First-principles data

According to DFT (r2SCAN), a Ga atom occupying a Ni lattice site (site 5 of 5) in MnFe2Pt2Ni5 (P4mm, tetragonal) (Ga doping level: 20%) has a density of states within about 0.4 eV of the Fermi level of 0.786 states/eV per atom, a spin polarisation near the Fermi level of -56.98 %, a net spin moment of the cell of 12.36 μB and a largest spin moment on one atom of 3.202 μB.
At the r2SCAN+rVV10 level, a (101) slab of YTOS (Y2Ti2O5S2) (I4/mmm, tetragonal) (film 11.1 angstroms in thickness) shows a surface energy of 1.23 J/m2.
At the HISS+SOC level, a (100) slab of alpha-sodium monouranate (film 5.7 angstroms in thickness) shows an ionization potential of 6.95 eV.
According to DFT (r2SCAN), Y5InSe4 (I4/m, tetragonal) has a volume of 25.3 Å³/atom.
According to r2SCAN+D3(BJ), a P atom occupying a S lattice site (site 2 of 4) in Bi5SbS4Te5 (P3m1, trigonal) (P doping level: 8.33%) has a lattice constant a of 4.200 Å, a lattice constant c of 29.46 Å, a mean distance from the doped site to its 3 nearest neighbours of 2.743 Å and a change in volume per atom of -1.289 %.
According to DFT (r2SCAN), a P atom occupying a B lattice site in manganese aluminum boride MAB phase (1 out of 10) (remark: doubtful) has a density of states within about 0.4 eV of the Fermi level of 0.468 states/eV per atom, a spin polarisation near the Fermi level of -23.85 %, a net spin moment of the cell of 13.75 μB and a largest spin moment on one atom of 2.479 μB.
According to DFT (LDA), a (110) slab of Sc2PdAg (P4/mmm, tetragonal) (film 14.1 angstroms in thickness) has a computed band gap of 0.00 eV.
At the DFT (PBEsol) level, a (100) slab of Pt4Pd3Sb (I4/mmm, tetragonal) (film 7.9 angstroms in thickness) shows a density of states within about 0.2 eV of the Fermi level of 1.133 states/eV per atom.
At the PET-MAD-S 1.6 (machine-learned potential) level, Sc4Rh2AuCu (R-3m, rhombohedral) shows a shear modulus (Hill average) of 43.14 GPa, a Young's modulus (Hill average) of 115.2 GPa, an elastic constant C11 of 173.2 GPa, an elastic constant C12 of 90.19 GPa, an elastic constant C13 of 86.59 GPa and an elastic constant C33 of 173.7 GPa.
At the B3LYP level, CdHgZn5Te7 (R3m, rhombohedral) shows a computed widest gap near the Fermi level of 1.528 eV and a computed gap between filled and empty levels of 1.528 eV.
According to DFT (r2SCAN), Br substituting for O (site 3 of 3) in β-Li3PO4 (Pmn21) (1 in 16) has a computed widest gap near the Fermi level of 2.726 eV and a computed gap between filled and empty levels of 1.575 eV. In experiments on undoped Li3PO4 (Pnma), the optical gap is 8.37 eV (single crystal, 78 K, optical absorption edge at K = 100 cm-1).
At the DFT (LDA) level, a (110) slab of Ni4CuAl3 (P4/mmm, tetragonal) (film 6.1 angstroms in thickness) shows a density of states within about 0.2 eV of the Fermi level of 0.572 states/eV per atom.